DFT results

- hexagonal lanthanum bromide (P6₃/m), +1.2% (0001) biaxial strain: DFT (PBEsol) volume 30.6 Å³/atom; vs measured: unstrained LaBr3 (P63/m): volume 30.98 Å³/atom (diffraction)
- FeAs4 (C2/c), +4.5% biaxial strain in the (100) plane: SevenNet-l3i5 (machine-learned potential) volume 19.4 Å³/atom
- Hf₂NiFeO₆ (R3), +4.5% (0001) biaxial strain: SevenNet-0 (machine-learned potential) volume 12.3 Å³/atom
- ZnLi₃ (Fm-3m): DFT (PBEsol) volume 15.9 Å³/atom